With r2SCAN+D3(BJ), we obtain for the N$_\text{Se}$ defect (site 1 of 2) in Pt$_{3}$S$_{2}$Se$_{2}$Te$_{2}$ [P3m1] (1 in 8) a density of states within about 0.4 eV of the Fermi level of 0.241 states/eV per atom. Calculations on the Mn$_\text{Cr}$ defect in Cr$_{2}$Rh [Fd$\bar{3}$m] (1 in 16) with DFT (r2SCAN) yield a substitution energy of 0.16 eV. With vdW-DF-cx, we obtain for a neutral O interstitial in La2AgSi3 [P-6m2] (24-atom cell, from the pure elements) (remark: doubtful: it includes the strain energy of another functional's geometry) a formation energy of -3.84 eV. Calculations on the Al$_\text{Ga}$ defect in β-copper gallium oxide (25% Al) with DFT (r2SCAN) yield a theoretical widest gap near the Fermi level of 0.408 eV and a theoretical gap between filled and empty levels of 0.408 eV. Experimentally, CuGaO2 (Pna21) has an optical gap of 1.47 eV (at an unstated temperature, by diffuse reflectance, on a powder).